WSe2 [P63/mmc] by PBEsol, with HSE06's band energies => weighted hole mobility μ(m*_DOS/me)^(3/2) 350 cm2/V·s, basal-plane hole mobility 800 cm2/V·s
orthorhombic CrLiNiO8P2 [Pmn21, #31] by Boltzmann equation in r²SCAN+U => relative contribution of phonon coherences to the lattice thermal conductivity at room temperature (BTE, r2SCAN+U) 4.48 %, mean relative phonon linewidth at room temperature (BTE, r2SCAN+U) 1.71 %
rhombohedral AsCaCo6Hf6PtSb7Ti [R3m, #160] by r2SCAN meta-GGA => cell volume per atom 19 Å³/atom
triclinic Ca4Nb2O12TiZr [P-1, #2] by r2SCAN meta-GGA => bulk elastic modulus 171 GPa
tetragonal AlGaSb2 [I-42d, #122], temperature: 300 by HSE06 hybrid DFT => highest principal lattice thermal conductivity at room temperature from the Peierls–Boltzmann equation with the HSE06 hybrid functional 46.31 W/(m·K), mean phonon thermal conductivity κph at room temperature for isotopically pure material (Boltzmann transport, HSE06) 46.24 W/(m·K), four-phonon scattering rate normalized to the total rate for heat-carrying phonons at room temperature (BTE at the HSE06 level) 16.8 %, κ-weighted median phonon MFP (HSE06, BTE, 300 K) 1411.3 nm, phonon thermal conductivity along a at room temperature from the BTE with HSE06 force constants 46.31 W/(m·K), lattice thermal conductivity along the b axis at room temperature from the Boltzmann transport equation with HSE06 46.31 W/(m·K)
CuP2 [P21/c], temperature: 300 by HSE06 hybrid DFT => c-axis κl at room temperature obtained by solving the BTE at the HSE06 level 3.79 W/(m·K); vs expt.: thermal conductivity = 4.66 W/(m K) (single crystal, in the basal plane, 300 K, less the electrons' part, steady-state comparative method)
orthorhombic NbTm2Zr5 [Amm2, #38] by r2SCAN meta-GGA => ρ 7.68 g/cm³, E_compound − E_competing phases 97 meV atom⁻¹, Fermi-level density of states 0.72 per eV per atom
rhombohedral Li3Mo2N4 [R-3m, #166], spin-orbit: if heavy by anisotropic Eliashberg theory in r²SCAN => anisotropic Eliashberg Tc (r2SCAN, with any spin-orbit correction) 1.0 K
Y2SbTe4 [R-3m] by vdW-DF-cx => ρ 5.74 g/cm³, E_compound − E_competing phases 243 meV atom⁻¹, Fermi-level density of states 0.69 per eV per atom
fluorite-type PtAl2 [Fm-3m] by r2SCAN meta-GGA => cell volume per atom 17 Å³/atom; vs expt.: volume = 17.20 Å³/atom (diffraction)
BaLaNb2O3N3 [P1], (101) surface by r2SCAN meta-GGA (remark: perhaps lowered by a distortion) => surface formation energy 1.3 J/m^2
orthorhombic CrCuPbS3 [Pnma, #62] by r²SCAN+rVV10 (remark: the magnetic order is undecided) => net magnetization 0.5 μB per atom
hexagonal As4Nb5Se [P-6m2, #187] by DFT (PBEsol) => bulk elastic modulus 173 GPa
CaLuB3O7 [Cmm2] by r2SCAN meta-GGA => high-frequency dielectric constant ε∞ (r2SCAN) 3.30
orthorhombic GePdSiY [Cmcm, #63], (131)-oriented surface by r²SCAN+rVV10 => surface formation energy 1.2 J/m^2
cubic CaN2Ta [Fd-3m, #227] by Eliashberg theory (on r²SCAN's linear response, with PBEsol's spin-orbit correction) => linear specific heat coefficient γel (r2SCAN, incl. any SOC correction) 3.25 mJ/(mol K²), anisotropic Eliashberg Tc (r2SCAN, with any spin-orbit correction) 3.9 K, electron-phonon coupling constant λ 0.57, superconducting critical temperature Tc from the isotropic Eliashberg equations 3.5 K, relative spread of the superconducting gap over the Fermi surface (r2SCAN, with any SOC correction) 62 %, London magnetic penetration depth of the defect-free crystal (r2SCAN plus any SOC correction) 60 nm
orthorhombic S3Sc5Si2 [Pmmn, #59] by r2SCAN meta-GGA => rigidity modulus 65 GPa, Young's modulus 161 GPa
rhombohedral Ca8Li2O9 [R-3m, #166] by an optimally tuned hybrid => calculated bandgap 6.6 eV
Hf2O7Y2 pyrochlore by r2SCAN meta-GGA => high-frequency dielectric constant 4.20, lowest Γ-point optical vibrational wavenumber 48 cm-1, highest zone-centre vibrational frequency including the LO shift 800 cm-1, mean polar phonon frequency 133 cm-1
cubic AgAl2Ni [Fm-3m, #225] by r2SCAN meta-GGA => cell volume per atom 14 Å³/atom
monoclinic Sc3Se4Te2Tl3 [C2/m, #12], (001)-oriented surface by r2SCAN meta-GGA => surface formation energy 0.2 J/m^2
NaCl-type TeYb by r²SCAN+rVV10 => formation enthalpy -1.8 eV per atom
tetragonal BiHf [P4/nmm, #129] by r2SCAN meta-GGA => rigidity modulus 17 GPa, Young's modulus 45 GPa
LiSc2O3 [C2/m] by r2SCAN meta-GGA => cell volume per atom 10 Å³/atom
rhombohedral Al2B2O7Sr [R-3c, #167] by r²SCAN, of the electrons alone, at long wavelengths => birefringence δ 0.070, real part of the refractive index 1.538
tetragonal GeO6Re2 [P42/mnm, #136] by r2SCAN meta-GGA => calculated bandgap 1.0 eV
Cs3Ag [P-62m] by r2SCAN meta-GGA => formation enthalpy 0.1 eV per atom
Zr2Nb3C4O [R-3m] by DFT (PBEsol) => formation enthalpy -1.1 eV per atom
monoclinic HfO8TiZr2 [P21, #4] by r²SCAN+rVV10 => formation enthalpy -3.7 eV per atom
W2MnCoB2 [Pmn21], gap: HSE06, wavelength: 365, period: 100, width: 30, height: 150 by Meep, on r²SCAN => WGP extinction ratio at 365 nm 36.7 dB, transmission of the wire grid at 365 nm 64 %
orthorhombic CdNaO4P [Pnma, #62] by r²SCAN+rVV10 => cell volume per atom 13 Å³/atom; vs expt.: CdNaO4P (Pna21): volume = 12.71 Å³/atom (diffraction)
cubic AlNb6Pt [Pm-3, #200], (321)-oriented surface by r2SCAN meta-GGA => WF 3.8 eV